* triclinic CaFeVO5 (P-1): r²SCAN+U net magnetization 0.00 μB/atom
* sulvanite-type copper niobium selenide: HSE06 computed minimum direct energy gap 2.79 eV, volumetric mass density 5.27 g/cm3, decomposition energy ΔEd (compound minus competing phases) -131 meV atom⁻¹ [experiment: smallest direct gap = 2.45 eV (powder, optical absorption)]